Calculated properties

Compound, Space group, Method, Remark, Result, expt.
LaNi12B6, Cmc21, DFT-LDA, -, volume per atom 9.8 A^3/atom, volume 10.37 Å³/atom (diffraction)
CdSc2S4, Fd-3m, B3LYP, -, formation energy -1.85 eV/atom, -
villiaumite (FNa), -, r2SCAN+D3, -, computed band gap 7.41 eV, band gap 11.5 eV
B2 GdRh, -, rev-vdW-DF2, -, net spin moment 3.50 μB per atom, GdRh (phase not stated): saturation moment per atom 3.3 μB (4.2 K)
KLuO8W2, C2/c, MS2, -, formation energy -2.56 eV/atom, -
hexagonal Fe2P, -, revPBE, -, cell parameter a 5.835 Å; unit-cell parameter c 3.444 Å, "a = 5.852, c = 3.453 Å"
Al4B14Ba6O33, P-1, MS2, -, volume per atom 12.5 A^3/atom, "volume 12.44 Å³/atom (290 K, diffraction)"
Er, P63/mmc, vdW-DF3-opt2, -, volume per atom 29.5 A^3/atom, volume 30.64 Å³/atom (diffraction)
CaOSZn, P63mc, revTPSS, -, volume per atom 17.4 A^3/atom, -
B4Re, P63/mmc, B3LYP, -, K0 311 GPa, -
rock-salt OSr, -, r2SCAN0, -, TO(Γ) frequency 224 cm⁻¹, zone-centre TO phonon 227 cm⁻¹
GdC2, I4/mmm, BLYP, in its own antiferromagnetic order, net spin moment 0.00 μB per atom, -